C4H14O8P2Zn (C2/c): theory against experiment

Volume
- calculated, r²SCAN+rVV10: 9.36 Å³/atom
- experiment: 9.91 Å³/atom (150 K, diffraction)